Computed values

Mo | PBE | density 10.07 g/cm³ | mean distance to the nearest neighbour 2.739 Å | lattice constant a 3.163 Å | mean distance from the Mo site to its 8 nearest neighbours 2.739 Å [observed: density = 10240 kg/m³, a = 3.147 Å (bcc, polycrystal, foil, (211) peak, X-ray diffraction)]
rhombohedral perovskite AlLaO3, at the lattice parameters of AlInO3 | PBEsol | hole mass (harmonic mean over directions) 0.869 m_e
CrI2 (P2_1, No. 4) | LDA | magnetic moment 0.00 μB/atom
ordered PbZr0.5Ti0.5O3 (Pmm2, No. 25), -1% (010) biaxial strain | PBE | calculated smallest direct gap 2.345 eV
ordered In0.5Al0.5N (P-6m2, No. 187) | SCAN | volume 12.6 Å³/atom
Ba2O6RuTa (Fm-3m, No. 225) | MACE-MPA-0 (machine-learned potential) | volume 13.8 Å³/atom
2H-CSi, wurtzite input cell | Tersoff (force field) | bulk modulus 241 GPa [observed: CSi (zinc-blende (B3, 3C), F-43m): bulk modulus = 221 GPa (powder, 300 K, in situ synchrotron XRD)]
Gd3Ni4Sb4Y (P-43m, No. 215), under 12 GPa pressure | PBEsol | magnetic moment 1.75 μB/atom
GaS (R-3m, No. 166) | PBE+D3(BJ) | shear modulus (Hill average) 21.45 GPa | Young's modulus (Hill average) 53.26 GPa | elastic constant C11 107.0 GPa | elastic constant C12 29.11 GPa | elastic constant C13 10.30 GPa
Co2P (Fm-3m, No. 225) | PBEsol (remark: without LO-TO splitting) | highest zone-center phonon 424 cm-1
L10 FeNi, +2% axial strain in the [001] direction | EAM (force field) | energy relative to the unstrained cell 1.094 meV/atom | uniaxial stress, positive in tension 1.625 GPa
CrTiNbN3 (P3m1), -3% biaxial strain in the (0001) plane | optB88-vdW | calculated band gap 0.00 eV
FeNbO6Pb2 (Fm-3m, No. 225), spins antiparallel between neighbouring (111) planes | PBEsol | volume 12.6 Å³/atom
cubic CTi, +2% axial strain in the [001] direction | MEAM (force field) | energy relative to the unstrained cell 6.233 meV/atom | uniaxial stress, positive in tension 9.049 GPa
BaO (P6_3/mmc, No. 194) | PBE | static dielectric constant 34.3 [observed: BaO (Fm-3m): static permittivity = 34 (at 248 and 333 K, 600 MHz)]
ordered Al0.5Ga0.5P (P-4m2, No. 115), ordering with P-4m2 symmetry, 22% of pairs unlike | SevenNet-l3i5 (machine-learned potential) | formation energy -0.53 eV/atom